First-principles data

formula  symmetry  case  method  remark  V/N [Å3/atom]  observed
LiInTe2  #164  uniaxially strained by +1.5% along [11-20]  MS1  -  27.1  -
LaFBr2  #194  -  BEEF-vdW  -  29.1  -
Mg2Si  Fm-3m  at 3 GPa  revTPSS  -  20.2  Mg2Si (Fm-3m) at ambient pressure: volume 21.22 Å³/atom (diffraction)
InGaPSb  #25  -  r2SCAN  -  27.1  -
La2Pt2O3N  Fmmm  -  HSE06  -  14.4  -
KSmSe2  #166  -  r2SCAN  -  30.8  -
TiRhZn  C2/c  -  r2SCAN+SOC  -  14.4  -
GeSiCSn  P-4m2  -  r2SCAN  -  18.2  -
Ge2STe  #160  P = 4 GPa  r2SCAN+rVV10  -  21.8  -
Ag2HgSiO4  #121  -  r2SCAN+rVV10  -  14.3  -
Zr2TaNbGe2  #71  biaxial ε∥ = -1.5%, (001) plane  r2SCAN  -  18.2  -
IrRh2Ga3  #123  -  rSCAN  -  13.7  -
K4Ba4AsP3  P-43m  -  MACE-MPA-0 (machine-learned potential)  -  37.4  -
Hf2N2O  #139  -  r2SCAN  doubtful: two programs disagree under PBEsol  17.1  -
CrC  Fm-3m  -0.8% biaxial strain in the (110) plane  PET-OMat-S (machine-learned potential)  -  8.3  -
Ba2Zn2AsSbF2  #99  -  PBEsol  -  22.0  -
V4GaC2P  #187  -  PET-OMAD-S (machine-learned potential)  -  11.2  -
TaNb3V4Al4  Pmm2  +1% biaxial strain in the (001) plane  HSE06  -  15.5  -
ReFeNi  #156  -  HSE06  not the ground state; doubtful  13.1  -
NiAl4  #139  -  EAM (force field)  -  15.6  -
Zr2VGaN  Cmc21  -  PBEsol  -  15.0  -
Cu3Ge  #221  -  r2SCAN+SOC  -  12.4  -
Hf2AlC  #166  -  r2SCAN  -  16.5  -
BiSeO  #139  P = 6 GPa  HSE06  -  19.2  -